Calculated properties

* MgAgAs-type HfNiSn: WC computed band gap Eg 0.4 eV [experiment: band gap = 0.49 eV (roughly, above 200 K, from the activation of conduction, on a single crystal)]
* monoclinic Hf₂ZrGeO₈ in Cm: DFT (r2SCAN) computed band gap Eg 4.2 eV
* orthorhombic Ga₃Al₂As₅ in Imm2: HSE06@PBE computed band gap Eg 1.8 eV [experiment: Al0.40Ga0.60As (alloy, F-43m): band gap = 1.92 eV (film, 296 K, band-edge photoluminescence peak energy, composition by AES)]
* delafossite CuInO₂: HSE03+SOC computed band gap Eg 1.5 eV
* alpha-quartz SiO₂: GW (G₀W₀@PBEsol) computed band gap Eg 8.6 eV [experiment: band gap = 8.9 eV (hexagonal, direct)]
* tetragonal Pb₂HfTiO₆ in P4/mmm: DFT (PBEsol) computed band gap Eg 1.6 eV
* ScGaN2 in P3m1, on the lattice of InGaN2: hybrid DFT (HSE06) computed band gap Eg 3.2 eV
* tetragonal LaYSb₂ in P4/mmm: hybrid DFT (HSE06) computed band gap Eg 0.0 eV
* monoclinic CuIn₂Al₃O₈ in Cm, -1.5% biaxial strain in the (001) plane, other dimensions held: DFT (LDA) computed band gap Eg 0.0 eV
* GaB12C2 in R-3m, +1.2% uniaxial strain along [0001]: DFT (PBEsol) computed band gap Eg 0.0 eV
* orthorhombic Ba₂ZrTiO₆ in Pmm2, +2% biaxial strain in the (001) plane: DFT (LDA) computed band gap Eg 2.2 eV [experiment: unstrained Ba2ZrTiO6 (alloy, Pm-3m): band gap = 3.3 eV (diffuse reflectance)]
* otavite (CdCO3) in R-3c: PBE0 computed band gap Eg 5.5 eV
* orthorhombic BaPbSn₂O₆ in Amm2, -1.5% biaxial strain in the (100) plane: HSE06@PBE computed band gap Eg 2.9 eV
* Hf5Se7Te3 in P3m1, +3.38% shear strain between [11-20] and [0001]: PBE+D3(BJ) computed band gap Eg 0.0 eV
* chalcopyrite CuGaS₂: rSCAN computed band gap Eg 1.0 eV [experiment: band gap = 2.43 eV (chalcopyrite)]
* AlBN2 in P3m1: DFT (PBEsol) computed band gap Eg 4.0 eV
* orthorhombic KScPb₂S₆ in Amm2: PW91 computed band gap Eg 0.7 eV
* orthorhombic Pb₂ScTaO₆ in Pmm2, on the lattice of Ba2ScTaO6: hybrid DFT (HSE06) computed band gap Eg 3.5 eV
* tetragonal CsNaPdI₂Br₄ in I4̄m2, at 3 GPa: DFT (LDA) computed band gap Eg 0.0 eV
* In5GaN6 in Pmm2: optB88-vdW computed band gap Eg 0.0 eV
* orthorhombic InPN₂ in Pmmn: DFT (r2SCAN) computed band gap Eg 0.0 eV
* tetragonal Si₂GeSn in P4̄m2, +1.5% biaxial strain in the (001) plane: hybrid DFT (HSE06) computed band gap Eg 0.5 eV
* Ca2AsH in P-6m2, at 6 GPa: SCAN computed band gap Eg 1.6 eV
* tetragonal LaYAl₂O₆ in I4̄2m, +2.4% uniaxial strain along [110]: AM05 computed band gap Eg 3.6 eV